| crystal | space group | case | experiment | theory | result |
|---|---|---|---|---|---|
| monoclinic Cd1 Hg1 Te8 Zn6 | Cm, #8 | uniaxial [010] strain of +3% | - | PET-OMAD-S (machine-learned potential) | energy relative to the unstrained structure 4.028 meV atom⁻¹; axial stress under uniaxial loading (tensile positive) 1.423 GPa |
| tetragonal Ag1 Cd1 Mg1 Sc3 | I4/mmm, #139 | (110) biaxial strain, ε = +2% | - | HSE06 | density of electronic states g(E) within roughly 0.4 eV on either side of the Fermi level 0.600 states/eV per atom; energy relative to the unstrained structure 5.908 meV atom⁻¹; avg. in-plane stress (+ = tension) 2.043 GPa |
| CsRb3Gd4Se8 | R-3m | - | - | r2SCAN | C44 23.05 GPa; largest local spin magnetic moment μ_spin 7.024 Bohr magnetons; ν (Hill average) 0.247; longitudinal wave velocity of the polycrystalline aggregate 3.573 km/s; polycrystalline transverse sound velocity 2.072 km/s; Debye temperature (elastic) 215.7 K |
| orthorhombic In5 Ni1 Pd8 | Amm2, #38 | - | - | MACE-MPA-0 (machine-learned potential) | average volume per atom 17.0 Å3/atom |
| L12 TaIr3 | Pm-3m, #221 | - | - | r2SCAN | ΔE_f -0.74 eV atom⁻¹ |
| orthorhombic Bi3 Mn1 Ru1 | Cmmm, #65 | - | - | r2SCAN | average volume per atom 25.7 Å3/atom |
| hexagonal Kr | P63/mmc, #194 | - | Kr (P63/mmc): a = 4 Å (film, 26 K); Kr (solid, Fm-3m): density 2.801 g/cm³ (solid at melting point) | HSE06+D3 | lattice parameter a 4.284 Å; cell length c 6.997 Å; density ρ 2.502 g/cc; average nearest-neighbor distance 4.284 Å; shortest Kr nearest-neighbor distance 4.284 Å |
| GaB4P4Sb | Imm2 | - | - | MACE-MPA-0 (machine-learned potential) | B_0 122 GPa |